DFT results

Y2Cr4Si3C3 in C2/c was studied in r2SCAN meta-GGA, where its volume equals 12.9 Å³ per atom. K2LiVBr6 in C2/m was studied in r²SCAN+U+rVV10, where its volume equals 28.4 Å³ per atom. Within r2SCAN meta-GGA, Ti2Co3In in P4/mmm is found to have a volume of 13.9 Å³ per atom. Within r2SCAN meta-GGA, SrMg2ZnIn4 in R-3m is found to have a volume of 25.5 Å³ per atom. ZrTiFe2Ir2Al2 in P-4m2 was studied in r2SCAN meta-GGA, where its volume equals 14.0 Å³ per atom. CuPd2Te4 in C2/m was studied in r2SCAN meta-GGA, where its volume equals 23.1 Å³ per atom. Sr2Zn(SeO3)3 in P-1 was studied in r2SCAN meta-GGA, where its volume equals 15.1 Å³ per atom. Within r2SCAN meta-GGA, Bi3AuO7 in C222_1 is found to have a volume of 14.5 Å³ per atom. Within r²SCAN+U, CaFeO2I in C2/m is found to have a volume of 21.2 Å³ per atom. Within r²SCAN+U, Ti3V2W(PO4)6 in R3 is found to have a volume of 12.5 Å³ per atom. Within r²SCAN+rVV10, TlBiHgTe3 in Cmcm is found to have a volume of 32.7 Å³ per atom. Pr2(CO3)3 in I2_13 was studied in r2SCAN meta-GGA, where its volume equals 15.1 Å³ per atom. Within r2SCAN meta-GGA, Na2Sr3ZrO6 in C2/m is found to have a volume of 14.7 Å³ per atom. Ac2Rh2I in P-6m2 was studied in r²SCAN+rVV10, where its volume equals 30.5 Å³ per atom. Within r2SCAN meta-GGA, PaFeSi in Cmcm is found to have a volume of 17.2 Å³ per atom. Within r2SCAN meta-GGA, YbCo2Al8 in Pbam is found to have a volume of 15.7 Å³ per atom. When it is measured, the volume is 16.05 Å³/atom (diffraction). Within r2SCAN meta-GGA, Ca3IrAl3Si2 in P-62m is found to have a volume of 19.8 Å³ per atom. AgCrTiS4 in P1 was studied in r2SCAN meta-GGA, where its volume equals 19.8 Å³ per atom. C6H6BNO4 in P2_1/c was studied in r²SCAN+rVV10, where its volume equals 9.6 Å³ per atom. When it is measured, the volume is 10.21 Å³/atom (150 K, diffraction). ZrPd3Au2 in Cmmm was studied in r2SCAN meta-GGA, where its volume equals 16.6 Å³ per atom. Within r2SCAN meta-GGA, Ca5Ga3 in I4/mcm is found to have a volume of 29.1 Å³ per atom. YbZrAs2 in R-3m was studied in r2SCAN meta-GGA, where its volume equals 22.1 Å³ per atom. Within r²SCAN+rVV10, Cs3SbSeS3 in R3c is found to have a volume of 36.6 Å³ per atom. Within r²SCAN+U, FeInCrF6 in C2 is found to have a volume of 16.4 Å³ per atom.